Calculated properties

Mn2CoNi9 in No. 123, Fe at the Mn position, 1/8 substitution by DFT (r2SCAN) → DOS within ~0.4 eV of E_F 0.712 states/eV per atom, electron spin polarization in an energy window around E_F -57.55 %, total magnetic moment per cell 62.25 μB, maximum atom-resolved spin moment 3.666 μB
TiSn2TaSe8 in C2/m by r2SCAN+D3(BJ) → DOS within ~0.4 eV of E_F 0.317 states/eV per atom
K2Na2ThO4 in C2/m by DFT (r2SCAN) → volume per atom 18.6 Å3/atom
PbSbO2I in No. 11, (110) face, 11.0 Å thin film by DFT (PBEsol) → calculated energy band gap 2.31 eV; vs expt.: bulk PbSbO2I (alloy, I4/mmm): band gap = 2.48 eV (UV/Vis diffuse reflectance)
Ba4PbAt4 in No. 12, (001) face, 10.6 Å thin film by N12-SX → calculated minimum direct energy gap 0.948 eV
Sc8AgGa2 in No. 12, (110) face, 13.3 Å thin film by hybrid DFT (HSE06) → calculated energy band gap 0.00 eV
CePd2In in No. 194, (10-10) face, 4.0 Å thin film by DFT (PBEsol) → WF 3.37 eV
LaHfSbO6 in P312 by hybrid DFT (HSE06) → volume per atom 14.3 Å3/atom
Rb4CuSi2O7 in No. 2, N at the O position (site 3 of 4), 1/14 substitution by r2SCAN+D4 → energy of substitution 5.41 eV
SrCaPd4In2 in No. 187, neutral Sr vacancy defect, 32-atom simulation cell by DFT (r2SCAN) → mean outward displacement of first-shell atoms from the defect site -0.060 angstrom, largest atomic shift in the host crystal 0.462 angstrom
KO3Br in R3m, (11-20) surface, 11.9 Å film by DFT (r2SCAN) → average nearest-neighbor distance ⟨d_NN⟩ 1.890 angstrom, separation of the film's two opposite outermost atomic planes 10.86 angstrom, minimum interatomic distance 1.665 angstrom
TiVC in No. 160 by PET-OMAD-S (machine-learned potential) → Hill-averaged shear modulus G_H 48.65 GPa, Young's modulus E in the Hill approximation 133.6 GPa, elastic stiffness constant C11 320.5 GPa, elastic stiffness constant C12 108.5 GPa, elastic stiffness constant C13 120.2 GPa, elastic stiffness constant C33 245.8 GPa